Task: estimate the PBEsol result for Zr2Ti2W3N7 (space group R3m).
Answer: atomic volume 10.3 Å^3/atom

Task: estimate the r2SCAN+rVV10 result for Nb₂MoSe₄Te₂ (space group P3m1).
Answer: theoretical density 6.480 g/cm^3, mean nearest-neighbour (NN) spacing 2.646 Å, a-axis lattice constant 3.493 Å, c-axis length 20.69 Å and average of the 6 shortest interatomic distances from the Nb site 2.613 Å

Task: estimate the r2SCAN+D3(BJ)-ATM+SOC result for Mg₂IrRhZn₄ (space group Amm2) (remark: doubtful: it includes the strain energy of another functional's geometry).
Answer: formation energy -0.25 eV per atom

Q: What does OFR2 give for USn (space group P4/mmm) (remark: doubtful: it relaxed to a cell whose proportions differ from the given one's by over 8%)?
A: The atomic volume is 24.3 Å^3/atom.

Q: What does SevenNet-0 (machine-learned potential) give for Cd7HgS6Se2 (space group P3m1)?
A: The atomic volume is 27.3 Å^3/atom.

Q: What does PET-OMat-S (machine-learned potential) give for Ta₂Ni (space group I4/mmm) (on the lattice of Ta2Pt)?
A: The elastic tensor component C11 is 184.7 GPa, the elastic tensor component C12 is 114.2 GPa, the elastic tensor component C13 is 109.4 GPa, the elastic tensor component C33 is 154.6 GPa and the elastic tensor component C44 is 45.92 GPa.

Q: What does BLYP give for MoCu₃Te₄ (space group P4̄3m)?
A: The DOS within ~0.2 eV of EF is 0.777 states/eV per atom.

Task: estimate the PBEsol+DMFT result for Mg₃Y₃RhAgZn (space group P6̄).
Answer: theoretical E_gap 0.00 eV

Task: estimate the PBEsol result for Mn4NiC2As (space group P-6m2).
Answer: elastic tensor component C13 146.0 GPa, elastic tensor component C33 301.9 GPa, elastic tensor component C44 85.18 GPa, highest spin magnetic moment among all atomic sites 2.060 μ_B, Poisson's ratio from the Hill-averaged bulk and shear moduli 0.299 and polycrystalline P-wave velocity 6.173 km s⁻¹

Task: estimate the r2SCAN result for CdSc₂SnO₆ (space group R3).
Answer: absorption edge at α = 10 μm⁻¹ 4.487 eV, R at 589 nm 12.79 %, index of refraction n for 589 nm light 2.114, imaginary part of the refractive index at 589 nm 0.000, index of refraction n for 193 nm light 2.507 and imaginary part of the refractive index at 193 nm 1.311

Q: What does PBEsol give for Ga₄S₄SeTe (space group C2/m) (at 12 GPa)?
A: The a-axis lattice constant is 9.665 Å, the b-axis lattice constant is 4.149 Å, the c-axis length is 9.661 Å, the theoretical density is 6.068 g/cm^3, the mean nearest-neighbour (NN) spacing is 2.469 Å and the minimum distance from Se to its nearest neighbors is 2.683 Å.

Task: estimate the r2SCAN result for TiNb₅Ir₂ (space group P4̄m2).
Answer: atomic volume 16.8 Å^3/atom

Task: estimate the PBEsol result for Zn₂V₃MnO₈ (space group R3̄m) (+1.5% biaxial strain in the (0001) plane, other dimensions held).
Answer: DOS within ~0.4 eV of EF 0.613 states/eV per atom, near-EF spin polarization 78.07 %, highest spin magnetic moment among all atomic sites 3.890 μ_B, total energy per atom referenced to zero strain 4.971 meV/atom and mean biaxial stress (tension positive) 5.258 GPa

Q: What does PBEsol give for Al8N4P2SbAs (space group Cm)?
A: The formation energy is -0.67 eV per atom.

Q: What does r2SCAN+D3(BJ) give for C26H12Cl4GaS14 (space group P21/m)?
A: The atomic volume is 15.3 Å^3/atom.
Experiment gives it a volume of 15.65 Å³/atom (296 K, diffraction).

Q: What does LDA give for NaAu3ZrTe4 (space group P-42m) (-3.6% biaxial strain in the (100) plane, other dimensions held)?
A: The hole effective mass (harmonic mean over directions) is 0.565 m_0.